Crystal  Symmetry  Case  Functional  Remark  Result  experimental value
CaMg6Cu6  P6/mmm  neutral Mg vacancy (15-fold site), 39-atom cell, from the pure elements  hybrid DFT (HSE06)  doubtful: it includes the strain energy of another functional's geometry  E_form 1.59 eV  -
Rb2SbSnH  P21/m  -  B1WC  -  calculated band-gap energy 1.00 eV  -
stannite-type Cu2CoGeS4  -  Zn at the Cu position, on 1 of 8 sublattice sites  DFT (LDA)  not the ground state  total spin magnetic moment of the cell 11 Bohr magnetons; maximum atom-resolved spin moment 2.068 Bohr magnetons  -
Sc2Te3  No. 71  (010) surface, 11.5 Å thin film  DFT (r2SCAN)  -  surface energy σ 0.28 J m⁻²  -
MgLaPd  No. 189  (10-10) surface, 19.8 Å thin film  HISS  doubtful: it includes the strain energy of another functional's geometry  surface energy σ 1.02 J m⁻²  -
BaPt2Zn4  No. 136  (100) surface, 11.8 Å thin film  r2SCAN-L  doubtful: it includes the strain energy of another functional's geometry  surface energy σ 1.02 J m⁻²  -
Lu5Sc3C6  No. 1  -  DFT-PBEsol  -  directionally averaged hole effective mass (harmonic mean) 0.123 m₀; Hill-averaged shear modulus GH 55.21 GPa; VRH-averaged elastic modulus E 141.7 GPa; maximum zone-centre phonon frequency ω_max of the modelled cell 575.5 cm^-1; ΔE_mix vs. I-43d Sc4C3 and I-43d Lu4C3 11.34 meV per atom; polycrystalline Poisson's ratio ν (Hill average) 0.284  -
FeAl  No. 74  (001) surface, 12.2 Å thin film  DFT (r2SCAN)  -  calculated band-gap energy 0.00 eV  bulk FeAl (Pm-3m): band gap = 0 eV (metallic, no gap)
TiS3  No. 63  nanosheet, 3L  vdW-DF-cx  -  calculated band-gap energy 0.15 eV  bulk TiS3 (P21/m): band gap = 0.9 eV (77 K, photocurrent spectroscopy)
NbB2  No. 164  Si at the Nb position, on 1 of 18 sublattice sites  HISS  -  DOS within ~0.4 eV of EF 0.264 states/eV per atom  -
Mg4HgPbSe4Te2  No. 8  -  DFT (r2SCAN)  -  D_calc 4.856 g/cc; average nearest-neighbor distance ⟨dNN⟩ 2.646 Å; a-axis lattice constant 7.600 Å; unit cell dimension b 13.80 Å; unit cell dimension c 7.018 Å; conventional unit-cell parameter β 90.96 °  -
ZrMnGa5  No. 123  Ta at the Zr position, on 1 of 4 sublattice sites  DFT-PBEsol  doubtful  ΔE_sub 1.77 eV  -
YGaGe  No. 156  -  DFT (r2SCAN)  -  DOS within ~0.2 eV of EF 0.148 states/eV per atom  -
Ba4LaRu3O12  No. 166  Mo at the Ru position (site 1 of 2), on 1 of 6 sublattice sites  r2SCAN+rVV10  not the ground state; doubtful: it includes the strain energy of another functional's geometry  ΔE_sub -3.23 eV  -
Ti2Ru3Ni2Al3  No. 12  (100) surface, 11.9 Å thin film  hybrid DFT (HSE06)  doubtful: it includes the strain energy of another functional's geometry  surface energy σ 2.45 J m⁻²  -
Ti3IrCo2  No. 123  neutral Ti vacancy defect (8-fold site), simulation box of 24 atoms  DFT-PBEsol  -  mean outward relaxation of the nearest neighbours around the defect 0.035 Å; greatest distance moved by any host atom 0.103 Å  -
LaNiO6I  No. 149  (11-20) surface, 7.8 Å thin film  hybrid DFT (HSE06)  -  calculated band-gap energy 1.99 eV  -
KLi2As  No. 166  -  PET-OMat-S (machine-learned potential)  -  Hill-averaged shear modulus GH 15.51 GPa; VRH-averaged elastic modulus E 37.04 GPa; elastic stiffness constant C11 70.20 GPa; elastic stiffness constant C12 10.55 GPa; elastic stiffness constant C13 1.40 GPa; elastic stiffness constant C33 31.20 GPa  -
YAlC  No. 63  Zn at the Al position, on 1 of 12 sublattice sites  hybrid DFT (HSE06)  -  DOS within ~0.4 eV of EF 0.098 states/eV per atom  -
Sn4SeTe3  P2/c  (010) surface, 8.8 Å film  MACE-MPA-0 (machine-learned potential)  -  surface energy σ 0.15 J m⁻²  -
HfPt3Se6Te2  No. 156  neutral Pt vacancy defect (site 3 of 3), simulation box of 36 atoms  HSE06+D3(BJ)  -  DOS within ~0.4 eV of EF 0.264 states/eV per atom  -
ordered In0.4Ga0.6As0.6Sb0.4  No. 8  (010) surface, 4.2 Å thin film  DFT (r2SCAN)  -  E_vac − E_CBM 3.68 eV  -
Y3RuO7  No. 20  -  hybrid DFT (HSE06)  not the ground state  calculated widest gap in the density of states around EF 2.158 eV; calculated ε(lowest unoccupied) − ε(highest occupied) 2.158 eV; maximum atom-resolved spin moment 1.862 Bohr magnetons  -
CdAt2  No. 166  -  PET-MAD-S 1.6+D3(BJ) (machine-learned potential)  -  formation enthalpy -0.70 eV atom⁻¹  -